TiRhAl2 [P4mm, #99], cell parameters taken from TiAgAl2
functional: HSE06 hybrid DFT
calculated electronic band gap: 0.00 eV

InSiS3 [P-31m, #162], +1% biaxial (0001) strain at constant perpendicular cell length
functional: r2SCAN+D4
strain energy per atom: 2.250 meV atom⁻¹
direction-averaged in-plane stress σip (positive for tension): 1.605 GPa

TiCrC [P4/nmm, #129]
functional: r2SCAN meta-GGA
density of electronic states g(E) within roughly 0.4 eV on either side of the Fermi level: 0.320 states/eV per atom
frequency of the highest optical mode at Γ in the computed cell: 674.3 cm-1

HfTa2Nb2 [C2/m]
functional: PET-OMAD-S (machine-learned potential)
minimum optical phonon frequency ω_min at the Γ point (imaginary modes negative): 67.03 cm-1

CuAgHgSnS4 [I-4, #82]
functional: HSE06 hybrid DFT
ΔEf: -0.35 eV/atom

ZrPdNiGa [F-43m]
functional: r2SCAN meta-GGA
density of electronic states g(E) within roughly 0.2 eV on either side of the Fermi level: 0.695 states/eV per atom
mean Fermi velocity ⟨vF⟩: 3.705 10⁵ m/s

Co4Ni2AlIn5 [I4/mmm, #139]
functional: HSE06 hybrid DFT
calculated electronic band gap: 0.00 eV

Cr3Si-type Nb3Sb, pressurized to 4 GPa
functional: r2SCAN meta-GGA
lattice parameter along the a axis: 5.241 Å
crystal density: 9.239 g/cm^3
average nearest-neighbor distance ⟨dNN⟩: 2.698 Å
minimum distance from Nb to its nearest neighbors: 2.620 Å
largest Nb–ligand distance in the first coordination shell: 3.209 Å
(V − V0)/V0: -2.091 %
measured: Nb3Sb (Pm-3n) at ambient pressure: a = 5.264 Å (diffraction); Nb3Sb (β-W, Pm-3n) at ambient pressure: density 8.83 g/cm³

GaN [R3m, #160], ε_biax = +0.8% in the (0001) plane
functional: GFN1-xTB (tight binding)
strain energy per atom: 1.086 meV atom⁻¹
direction-averaged in-plane stress σip (positive for tension): 1.666 GPa

Cd4Hg2S3Te2Se [Cm, #8]
functional: PET-OMAD-S (machine-learned potential)
transverse sound velocity vt of the polycrystalline aggregate: 1.516 km/s
Debye temperature from elastic constants: 166.7 K

CdHg3Te4 [I-42m], on the lattice of MgHg3Te4
functional: r2SCAN meta-GGA
average nearest-neighbor distance ⟨dNN⟩: 2.833 Å
mean Cd-site bond distance (CN = 4): 2.830 Å

W2Si [I4/mcm, #140]
functional: HSE06 hybrid DFT
ΔEf: -0.12 eV/atom

ordered AlAs0.75Sb0.25 [Amm2, #38]
functional: DFT (PBEsol)
mean atomic volume: 24.4 A^3/atom

SrOBr [C2/m, #12], pressurized to 1.5 GPa
functional: r2SCAN+D3(BJ)
lattice parameter along the a axis: 6.214 Å
b: 5.158 Å
unit-cell edge length c: 8.226 Å
crystal density: 4.625 g/cm^3
average nearest-neighbor distance ⟨dNN⟩: 2.308 Å
minimum distance from Br to its nearest neighbors: 2.965 Å

NaLi2VO4 [I-42m, #121]
functional: PET-MAD-S 1.6 (machine-learned potential)
mean atomic volume: 11.2 A^3/atom

Mg2ZnO3 [Cc, #9]
functional: GW (G0W0@HSE06)
calculated electronic band gap: 5.21 eV

Mg2Cd5STe6 [R3m, #160]
functional: r2SCAN meta-GGA
remark: without LO-TO splitting
highest-frequency Γ mode without LO–TO splitting: 361 cm-1

Ca3Zn [P-6m2, #187]
functional: BEEF-vdW
remark: without LO-TO splitting
highest-frequency Γ mode without LO–TO splitting: 157 cm-1

K2Li2TiSe4 [C222], +1.5% shear strain between [100] and [001]
functional: DFT (PBEsol)
minimum optical phonon frequency ω_min at the Γ point (imaginary modes negative): 29.13 cm-1
ε∞ (isotropic average): 4.497
static refractive index n(0) averaged over directions: 2.121

CoAsO4 [C2/m, #12], pressurized to 2 GPa
functional: r2SCAN+D3(BJ)
minimum optical phonon frequency ω_min at the Γ point (imaginary modes negative): 242.1 cm-1

KLaTi2O6 [C2/m, #12]
functional: DFT-LDA
calculated electronic band gap: 3.35 eV

Co2Fe [C2/c, #15]
functional: DFT (PBEsol)
density of electronic states g(E) within roughly 0.2 eV on either side of the Fermi level: 1.118 states/eV per atom
degree of spin polarisation around EF: -46.71 %
maximum local spin moment: 2.515 μB

SrAlInSnO6 [R3], +2% biaxial strain in the (11-20) plane
functional: r2SCAN+D3(BJ)
ε∞ (isotropic average): 3.191
static refractive index n(0) averaged over directions: 1.786

MgHgO2 [R-3m], +2.4% uniaxial strain along [0001]
functional: rev-vdW-DF2
calculated electronic band gap: 1.45 eV